In the lab, Na2GeTeO6 (P-31c) shows a volume of 11.96 Å³/atom (diffraction). We ran r²SCAN on Na<sub>2</sub>GeTeO<sub>6</sub> (R3) and found that its volume is 12.0 Å³/atom.